LiScTe2 (I41/amd); DFT (r2SCAN); ε_∞: 10.02; lowest optical phonon frequency: 51 cm-1; maximum phonon frequency ω_max at Γ (with NAC): 271 cm-1; maximum principal refractive index n_max: 3.20; maximum principal value of the scandium Born effective charge tensor: 4.84 e
orthorhombic Cl2HfO5 (C2221, orthorhombic); GW (G0W0@r2SCAN); theoretical band gap E_g: 6.04 eV
MgCu2-type Pt2Sr; DFT (r2SCAN); width of the hyperbolic energy window: 0.00 eV; C*: 12; CIELAB L*: 82; a*: -3; b* (yellowness/blueness): 11; lowest of the three principal plasma energies: 4.47 eV
Sr2NI (R-3m); r2SCAN+rVV10; atomic volume: 26.6 Å³ per atom; vs measured: volume = 26.69 Å³/atom (150 K, diffraction)
LiZnVO4 (Ima2); DFT (r2SCAN); theoretical band gap E_g: 2.29 eV
hexagonal KSe2Ta (P63/mmc, hexagonal); DFT (r2SCAN); volumetric mass density: 6.94 g/cc; E_coh per atom: 4.55 eV per atom
tetragonal InLi2Sn (P4/mmm, tetragonal); r2SCAN+rVV10; volumetric mass density: 5.31 g/cc; E_compound − E_competing phases: 33 meV atom⁻¹; E_coh per atom: 2.67 eV per atom; N(E_F): 0.31 per eV per atom
monoclinic Ba2H6Ni (C2/m, monoclinic); G0W0 with spin-orbit coupling; theoretical band gap E_g: 2.97 eV
TlHS (Cmc21); HSE06+D3; theoretical E_g (direct): 2.41 eV; volumetric mass density: 6.17 g/cc; E_compound − E_competing phases: 40 meV atom⁻¹
C15 CeOs2; DFT-PBEsol; intrinsic resistivity at 300 K: 95.5 μΩ·cm
hexagonal Ba2H2PtS (P-6m2, hexagonal); r2SCAN with spin-orbit coupling; VBM spin splitting (r2SCAN): 41 meV; Rashba spin-orbit coupling strength at the top of the valence band in r2SCAN: 0.29 eV Å; r²SCAN VB-edge uniaxial spin fraction: 97 %; overall weight of one spin axis in the VB-edge spin texture with the r2SCAN meta-GGA: 84 %; r2SCAN spin splitting at the conduction band minimum: 14 meV
monoclinic Cr2KO8Sc (C2/m, monoclinic); DFT (r2SCAN); formation energy from the elements: -2.37 eV per atom
monoclinic Mo2NaS4 (C2/m, monoclinic); DFT (r2SCAN); second-highest principal plasma energy divided by the highest: 0.22; imaginary part of the interband dielectric function averaged over 800–2500 nm: 3.9; ⟨σ_abs⟩/V over the 700–1350 nm band for a small sphere in H₂O: 3.3 μm² per μm³; ⟨σ_abs⟩/V over the 400–700 nm band for a small sphere in H₂O: 5.2 μm² per μm³
orthorhombic Ga2NiY (Cmcm, orthorhombic); r2SCAN, from the optical spectrum; ω_p,intra: 5.00 eV
rhombohedral rubidium hexafluoroantimonate (RbSbF6) (R-3, rhombohedral); G0W0 with spin-orbit coupling; theoretical band gap E_g: 10.53 eV
trigonal AgP2S6Sc (P-31c, trigonal); r2SCAN+D4; atomic volume: 21.4 Å³ per atom; vs measured: volume = 21.28 Å³/atom (diffraction)
Bi2Po2Te (R-3m); rev-vdW-DF2; formation energy from the elements: -0.18 eV per atom
cubic thallium fluoride (TlF) (Fm-3m, cubic); optB86b-vdW; volumetric mass density: 8.52 g/cc; E_compound − E_competing phases: 34 meV atom⁻¹; vs measured: TlF (Pbcm): density = 8.23 g/cm³ (277 K)
monoclinic zirconia (P21/c, monoclinic), temperature: 300; Boltzmann equation in PBEsol; average lattice thermal conductivity at 300 K (PBEsol): 10.08 W m-1 K-1; vs measured: thermal conductivity = 7.1 W/(m K) (monoclinic, ceramic, 298 K, undoped)
cubic F6InLu (Fm-3m, cubic), gap: HSE06, wavelength: 300, thickness: 500; DFT (r2SCAN); theoretical Kane parameter E_p for the transition across the lowest direct bandgap: 1.23 eV
monoclinic Hg3I2Te2 (C2, monoclinic); r2SCAN+rVV10; pressure derivative of the average refractive index (dn/dP): 107.89 10⁻³ per GPa; maximum stress-optic coefficient: 201.33 per TPa; largest longitudinal-mode acousto-optic figure of merit: 816.1 10⁻¹⁵ s³/kg; maximum Brillouin figure of merit n⁷p²/(ρv): 4244.4 10⁻⁹ m² s/kg
orthorhombic MnMoP (Pnma, orthorhombic); DFT (r2SCAN); net spin moment: 0.00 μ_B/atom
orthorhombic HScSi (Cmcm, orthorhombic); DFT (r2SCAN); unscreened plasma frequency ω_p from the r²SCAN functional: 3.54 eV; 300 K resistivity of 8-nm-wide square nanowires calculated with the r²SCAN functional: 33.9 μΩ·cm; phonon-limited resistivity at 77 K from the Ziman formula (r2SCAN): 1.89 μΩ·cm; temperature coefficient of the phonon-limited resistivity at 300 K in r2SCAN: 0.454 % per K; Drude relaxation time at 300 K (r2SCAN): 20.2 fs; ρ_max/ρ_min over crystal directions: 2.06
tetragonal CsCuMgS2 (I-4m2, tetragonal); r2SCAN, of the electrons alone; double refraction: 0.145; optical index n: 2.139
monoclinic Br6Hg3Te2Zr (P21/c, monoclinic); r2SCAN+rVV10; net spin moment: 0.00 μ_B/atom
rhombohedral Al2C2NTi5 (R-3m, rhombohedral); linear response in PBEsol; electron-phonon mass enhancement parameter λ: 0.23
KCuTiS3 (Cmcm); hybrid DFT (HSE06); theoretical band gap E_g: 0.59 eV
cubic As3SeY4 (Pm-3m, cubic); DFT (r2SCAN); 300 K resistivity of 8-nm-wide square nanowires calculated with the r²SCAN functional: 41.2 μΩ·cm; phonon-limited resistivity–density product at 300 K: 113.0 μΩ cm g/cm³
orthorhombic Cs4GeO6Ti (Cmc21, orthorhombic); hybrid DFT (HSE06); theoretical E_g (direct): 5.38 eV
monoclinic InLi5O4 (P2/m, monoclinic); r2SCAN+rVV10; net spin moment: 0.00 μ_B/atom
orthorhombic BaGe5 (Imma, orthorhombic); DFT (r2SCAN); atomic volume: 23.8 Å³ per atom; vs measured: volume = 23.24 Å³/atom (293 K, diffraction)
triclinic barium hexafluoroplumbate (BaPbF6) (P-1, triclinic); r2SCAN+rVV10; bulk modulus B_0: 45 GPa